Calculated properties

crystal; symmetry; system; theory; remark; result; experiment
Mg2HgIn2Sn intermetallic; #6; -; GGA-PBEsol; -; heat of formation -0.12 eV/atom; -
TiSi2C3; #156; -; GGA-PBE; -; electronic DOS in a window of about ±0.2 eV centered on the Fermi energy 0.341 states/eV per atom; -
potassium copper zirconium sulfide KCuZrS3; #63; +2% equibiaxial strain in (100); B3LYP; -; theoretical minimum direct band gap 1.808 eV; KCuZrS3 (Cmcm): optical gap = 1.4 eV (at an unstated temperature, by diffuse reflectance, on a powder)
scandium bismuth iron oxide ScBi2FeO6; #146; -; SevenNet-0 (machine-learned potential); without LO-TO splitting; top zone-centre optical mode 597 cm^-1; -
ordered WGe0.6Si1.4; #42; +2.25% equibiaxial strain in (001); GGA-PBEsol; -; electronic DOS in a window of about ±0.4 eV centered on the Fermi energy 0.170 states/eV per atom; -
rock-salt cadmium(II) selenide; -; -; PET-OMat-S (machine-learned potential); -; mean atomic volume 23.7 A^3/atom; CdSe (P63mc): volume = 28.05 Å³/atom (diffraction)
cubic perovskite caesium calcium fluoride; #221; +3.38% shear, axes [110] and [001]; PBE0@PBE; -; theoretical energy band gap 10.12 eV; -
Zn2SnGeO6; R3; -; GGA-PBE; doubtful; mh* (harmonic average over directions) 2.784 m0; -